Computed values

Task: estimate the DFT code (r2SCAN) result for Y3Si5 on Si, 1/3 Sn in plane 1, doped to 2.5 × 10²⁰ cm⁻³.
Answer: n-type Schottky barrier height 0.0792 eV, depth of E_F in the slab's own bands 0.00 eV and log10 of the p-type specific contact resistivity -8.03 Ω cm²

When Rh2Lu (Fd-3m) is measured, the volume is 16.99 Å³/atom (diffraction).
Q: What does GGA-PBE give for C15 Rh2Lu?
A: The volume per atom is 17.4 A^3/atom.

Q: What does r2SCAN meta-GGA give for InSc4AgS8 (space group F-43m, cubic)?
A: The net magnetic moment μ is 0.00 μB per atom.

Q: What does PySCF (B3LYP, small basis) give for B(CF3)Cl2, 100 °C?
A: The transition-state (TS) energy for the reaction on oxide is 0.21 eV, the ΔE_rxn on oxide is -0.55 eV and the base-10 logarithm of the selectivity for oxide is -3.54.